Calculated properties

| compound | space group | case | functional | remark | result | experimental value |
|---|---|---|---|---|---|---|
| monoclinic C10F4N4S4 | No. 14 | - | r2SCAN | - | computed band gap 1.56 eV | - |
| Ni3Ti-type ZrPd3 | - | - | PBEsol | - | volume 15.6 Å³/atom | volume = 15.74 Å³/atom (diffraction) |
| rhombohedral Na2AgTlF6 | No. 146 | at 7.5 GPa | r2SCAN | doubtful | hole mass (harmonic mean over directions) 8.307 m_e | - |
| hexagonal Nb2Sn | No. 194 | - | MACE-MPA-0 (machine-learned potential) | - | bulk modulus 168 GPa | - |